Computed values

TlRbS2 (No. 140) / DFT-r2SCAN / bulk modulus B: 24 GPa
PdFe2MgO6 (No. 146) / r²SCAN+U / bulk modulus B: 191 GPa
In2Th3Y (No. 42) / DFT-r2SCAN / bulk modulus B: 63 GPa
V8Pt13O42 (No. 12) / r²SCAN+U / bulk modulus B: 182 GPa
NiFe3 (No. 65) / DFT-r2SCAN / bulk modulus B: 182 GPa
PdFeP6 (No. 12) / DFT-r2SCAN / bulk modulus B: 147 GPa
SrTeO3 (No. 61) / DFT-r2SCAN / bulk modulus B: 39 GPa
Pt4Li3Ge (No. 139) / DFT-r2SCAN / bulk modulus B: 151 GPa
InCu3 (No. 139) / r²SCAN+rVV10 / bulk modulus B: 135 GPa
K2CsAs (No. 225) / r²SCAN+rVV10 / bulk modulus B: 18 GPa
SnRuMn (No. 216) / DFT-r2SCAN / bulk modulus B: 121 GPa
Mg11Bi2Ba2Tl2F34 (No. 2) / DFT-r2SCAN / bulk modulus B: 59 GPa
TmFe6Al6 (Immm) / DFT-r2SCAN / bulk modulus B: 121 GPa
Bi4Y2Nd4Sr2O6Te (No. 139) / DFT-r2SCAN / bulk modulus B: 61 GPa
Y2Gd2O4TeF2 (No. 166) / DFT-r2SCAN / bulk modulus B: 121 GPa
WScC2 (No. 194) / DFT-r2SCAN / bulk modulus B: 269 GPa
AlAgMg (No. 63) / DFT-r2SCAN / bulk modulus B: 82 GPa
PtMnO4 (No. 10) / r²SCAN+U / bulk modulus B: 207 GPa
Fe5O7 (No. 216) / r²SCAN+U / bulk modulus B: 144 GPa
V2Ti5O13 (No. 2) / r²SCAN+U / bulk modulus B: 213 GPa
CuInSeS (Pmm2) / DFT-r2SCAN / bulk modulus B: 67 GPa
TaAgTe2 (No. 186) / r²SCAN+rVV10 / bulk modulus B: 76 GPa
Co5Ta2Hf3Li3Ge5 (No. 5) / r²SCAN+rVV10 / bulk modulus B: 170 GPa
MgLi2Se2 (No. 160) / r²SCAN+rVV10 / bulk modulus B: 36 GPa
LiY3MgAs4 (R3m) / r²SCAN+rVV10 / bulk modulus B: 74 GPa
TcNbTiHf (No. 216) / DFT-PBEsol / bulk modulus B: 171 GPa
WMoO6 (Pc) / r²SCAN+U / bulk modulus B: 38 GPa
ZrN (P63/mmc) / r²SCAN+rVV10 / bulk modulus B: 264 GPa [measured: ZrN (Fm-3m): bulk modulus = 248 GPa]
Nb6MgO16 (No. 1) / DFT-r2SCAN / bulk modulus B: 151 GPa
YBe2(BO3)2(OH)·H2O (P1) / r²SCAN+rVV10 / bulk modulus B: 78 GPa
Tl2GeS4 (No. 2) / r²SCAN+rVV10 / bulk modulus B: 23 GPa
Cd3SiAs3 (No. 13) / r²SCAN+rVV10 / bulk modulus B: 60 GPa